Ga2TeSe in P-6m2, at a pressure of 1 GPa by PBEsol+D3 → mean atomic volume 26.3 A^3/atom
Nb2Se3 in P21/m by GFN1-xTB (tight binding) → mean atomic volume 18.2 A^3/atom; vs expt.: volume 20.02 Å³/atom (diffraction)
cobalt(II) telluride in P63/mmc by DFT (r2SCAN) → mean atomic volume 17.2 A^3/atom
CrZrN2 in P4/mmm by SevenNet-l3i5 (machine-learned potential) → mean atomic volume 10.9 A^3/atom
Ni3CoGeSi3 in Pm by DFT (PBEsol) → mean atomic volume 12.0 A^3/atom
Ti3Ag in Pm-3m, -1% biaxial strain in the (001) plane by DFT (PBE) → mean atomic volume 17.1 A^3/atom; vs expt.: unstrained Ti3Ag (P4/mmm): volume 17.31 Å³/atom (diffraction)
GaAl3O6 in R-3, +1% biaxial strain in the (0001) plane by DFT (PBE) → mean atomic volume 9.7 A^3/atom
MoSTe in R3m, +1.2% equibiaxial strain in (0001) by PBE+D3(BJ) → mean atomic volume 20.7 A^3/atom
dicobalt phosphide in Fm-3m by DFT (r2SCAN) → mean atomic volume 11.2 A^3/atom; vs expt.: Co2P (Pnma): volume 10.92 Å³/atom (diffraction)
Ni3Cu4 in C2/m, +1.5% uniaxial strain along [010] by MEAM (force field) → mean atomic volume 11.5 A^3/atom
cadmium tetraphosphide in P21/c, +0.75% axial strain in the [001] direction by DFT (PBEsol) → mean atomic volume 20.1 A^3/atom; vs expt.: unstrained CdP4 (P21/c): volume 20.67 Å³/atom (diffraction)
Y2Sc3N5 in R-3m by PET-OMat-S (machine-learned potential) → mean atomic volume 12.8 A^3/atom
Ge2Al2O5 in P-3m1 by rev-vdW-DF2 → mean atomic volume 11.1 A^3/atom
ZnSn7O8 in Pmm2, -1.5% equibiaxial strain in (001) by r2SCAN+D3(BJ) → mean atomic volume 16.8 A^3/atom
InGaN2 in P3m1 by vdW-DF2 → mean atomic volume 15.1 A^3/atom
Sb2In2Se3Te3 in Pm by DFT (LDA) (remark: doubtful: it relaxed to a cell whose proportions differ from the given one's by over 8%) → mean atomic volume 29.7 A^3/atom
Sn5C3 in P-43m by PBE+D3 → mean atomic volume 20.7 A^3/atom
W2MoSi6 in Fmmm, +1.5% uniaxial strain along [001] by MACE-MPA-0 (machine-learned potential) → mean atomic volume 13.7 A^3/atom
TlAuO2 in R-3m by DFT (PBEsol) → mean atomic volume 14.2 A^3/atom
WBa3S6 in Fm-3m, at a pressure of 4.5 GPa by DFT (PBE) → mean atomic volume 27.1 A^3/atom
Zr3Hf2N5 in R-3m by PET-OMAD-S (machine-learned potential) → mean atomic volume 11.6 A^3/atom
PbCd2O4 in Pbam by PET-OMAD-S (machine-learned potential) → mean atomic volume 13.4 A^3/atom
ferroelectric LiNbO3 in R3c by DFT (PBE) → mean atomic volume 11.0 A^3/atom; vs expt.: volume 10.62 Å³/atom (300 K, diffraction)
CrTi4C5 in R-3m, -1.5% equibiaxial strain in (0001) by MACE-MPA-0 (machine-learned potential) → mean atomic volume 9.5 A^3/atom